{"formula": "LaAsO4", "sg": "P21/c", "case": "(11-1) surface", "xc": "r2SCAN+rVV10", "surface energy σ [J m⁻²]": 0.9}
{"formula": "LiAg5Cd4", "sg": "P-1", "xc": "DFT (r2SCAN)", "bulk modulus [GPa]": 78}
{"formula": "orthorhombic scandium germanide (ScGe3)", "sg": "#63", "case": "(131) surface", "xc": "r2SCAN+rVV10", "surface energy σ [J m⁻²]": 1.2}
{"formula": "tetragonal strontium platinum aluminum phosphide (Sr2Pt7AlP3)", "sg": "#119", "xc": "DFT (r2SCAN)", "formation enthalpy [eV atom⁻¹]": -1.0}
{"formula": "orthorhombic potassium tungsten oxide (K2WO4)", "sg": "#62", "case": "(001) surface", "xc": "r2SCAN+rVV10", "surface energy σ [J m⁻²]": 0.4}
{"formula": "triclinic nickel palladium silicide (Ni7PdSi8)", "sg": "#2", "case": "(001) surface, nonmagnetic calculation", "xc": "DFT (PBEsol)", "surface energy σ [J m⁻²]": 2.0}
{"formula": "monoclinic calcium bismuth oxide (CaBiO3)", "sg": "#14", "case": "(11-3) surface", "xc": "the study of adsorption in HSE06+D4 (starting from r2SCAN's structures)", "remark": "at this coverage", "E_ads of OH (HSE06+D4) [eV]": 0.64}
{"formula": "monoclinic Tb2Os2Ge2B", "sg": "#12", "xc": "DFT (PBEsol)", "V/N [Å³/atom]": 18}
{"formula": "orthorhombic strontium gallium aluminum telluride (SrGaAlTe4)", "sg": "#23", "xc": "hybrid DFT (HSE06)", "calculated smallest direct band-gap energy Eg,dir [eV]": 1.74, "calculated Eg (with SOC) [eV]": 1.25}
{"formula": "tetragonal Zr-Cu-Al compound ZrCu2Al5", "sg": "#139", "xc": "DFT (r2SCAN)", "formation enthalpy [eV atom⁻¹]": -0.4}
{"formula": "beta-As2Te3", "sg": "#166", "case": "N at an interstitial site (N_{i})", "xc": "the study of a defect (r2SCAN+rVV10, against HSE06's band edges)", "formation energy of the defect with the Fermi level at mid-gap, under growth conditions that favour it [eV]": 2.88, "energy to form the interstitial from its elemental reservoir at a mid-gap Fermi level [eV]": 1.85}
{"formula": "Mg5Au4Ge", "sg": "C2/m", "xc": "DFT (r2SCAN)", "net magnetization [Bohr magnetons per atom]": 0.0}
{"formula": "monoclinic La-Rh-Pd compound La6Rh3Pd", "sg": "#11", "xc": "DFT (PBEsol)", "formation enthalpy [eV atom⁻¹]": -0.6}
{"formula": "CuAu-type CuGaTe2", "xc": "DFT (r2SCAN)", "bulk modulus [GPa]": 55, "lab value": "CuGaTe2 (I-42d): bulk modulus = 51.5 GPa (from speeds of sound)"}
{"formula": "triclinic mercury platinum indium selenide (Hg7PtIn32Se24)", "sg": "#1", "xc": "r2SCAN+rVV10", "G-modulus [GPa]": 9, "elastic modulus (E) [GPa]": 24}
{"formula": "elpasolite Cs2NaYBr6", "sg": "#225", "case": "Br vacancy defect (v_{Br})", "xc": "the study of a defect in DD-RSH-CAM (with r2SCAN+rVV10's lattice and size correction)", "EA − E_VBM of the defect (DD-RSH-CAM) [eV]": 6.13, "DD-RSH-CAM depth of the defect's deepest level from the nearer band edge [eV]": 1.82, "donor ionization energy of the anion vacancy relative to the conduction band edge from DD-RSH-CAM [eV]": 1.82}
{"formula": "hexagonal zirconium molybdenum nitride (ZrMoN2)", "sg": "#194", "case": "neutral N vacancy defect (v_{N})", "xc": "DFT (r2SCAN)", "total magnetic moment change ΔM upon vacancy formation [μ_B]": 0.00}
{"formula": "Mn3Co4Ga", "sg": "R-3m", "xc": "DFT (r2SCAN)", "G-modulus [GPa]": 107, "elastic modulus (E) [GPa]": 267}
{"formula": "orthorhombic La-Ag-Al compound La2Ag5Al5", "sg": "#47", "xc": "DFT (PBEsol)", "bulk modulus [GPa]": 95}
{"formula": "orthorhombic calcium zirconium fluoride (Ca5Zr3F22)", "sg": "#18", "case": "Mg at an interstitial site (Mg_{i})", "xc": "the study of a defect (r2SCAN, against HSE06's band edges)", "formation energy of the defect with the Fermi level at mid-gap, under growth conditions that favour it [eV]": -2.63, "energy to form the interstitial from its elemental reservoir at a mid-gap Fermi level [eV]": -3.87}
{"formula": "tetragonal thallium copper indium sulfide (TlCu7In8S16)", "sg": "#82", "xc": "r2SCANh", "V/N [Å³/atom]": 22}
{"formula": "Li3Ag3Sn2", "sg": "R3m", "case": "(01-15) surface", "xc": "DFT (r2SCAN)", "surface energy σ [J m⁻²]": 0.7}
{"formula": "alumotantite (AlTaO4)", "case": "F at an interstitial site (F_{i})", "xc": "the study of a defect (r2SCAN, against HSE06's band edges)", "formation energy of the defect with the Fermi level at mid-gap, under growth conditions that favour it [eV]": 4.13, "energy to form the interstitial from its elemental reservoir at a mid-gap Fermi level [eV]": 1.23, "defect formation energy E_f (most stable site, EF at mid-gap, growth conditions favoring the defect) [eV]": 4.13}
{"formula": "orthorhombic lanthanum platinum silicide (La3Pt2Si3)", "sg": "#63", "case": "(010) surface", "xc": "DFT (r2SCAN)", "work function φ [eV]": 3.0}
{"formula": "Hf6N", "sg": "P-31m", "xc": "DFT (PBEsol)", "G-modulus [GPa]": 70, "elastic modulus (E) [GPa]": 178}
{"formula": "SrSiO3", "sg": "P-1", "xc": "DFT (r2SCAN)", "bulk modulus [GPa]": 74, "lab value": "SrSiO3 (Pm-3m): bulk modulus = 211 GPa (diamond-anvil cell P-V data)"}
{"formula": "triclinic strontium holmium iridium oxide (Sr24HoIr7O48)", "sg": "#2", "xc": "DFT (r2SCAN)", "density ρ [g/cm3]": 6.36, "energy relative to competing phases [meV atom⁻¹]": 31, "DOS at EF [per eV per atom]": 0.16}
{"formula": "orthorhombic copper cadmium vanadium oxide (CuCdVO4)", "sg": "#63", "xc": "DFT (r2SCAN)", "V/N [Å³/atom]": 12, "lab value": "volume = 12.72 Å³/atom (diffraction)"}
{"formula": "trigonal bismuth indium selenide (Bi2In2Se5)", "sg": "#156", "xc": "DFT (r2SCAN)", "electronic contribution to the dielectric constant from r2SCAN": 11.34}
{"formula": "NbV2", "sg": "Fd-3m", "case": "(111) surface", "xc": "DFT (r2SCAN)", "surface energy σ [J m⁻²]": 2.7}
{"formula": "orthorhombic Mn-Fe-Ga compound MnFe2Ga3", "sg": "#65", "xc": "DFT (r2SCAN)", "site magnetic moment (max.) [μ_B]": 3.28, "magnetisation μ0M [T]": 0.00, "Fermi-level spin polarization magnitude [%]": 0.00, "energy gain of the FM state over the most stable alternative spin configuration [meV per magnetic atom]": -103}
{"formula": "rhombohedral lithium tantalum niobium oxide (Li2TaNbO6)", "sg": "#146", "xc": "r2SCAN, of the electrons alone, at long wavelengths", "linear birefringence": 0.021, "refraction index": 2.189}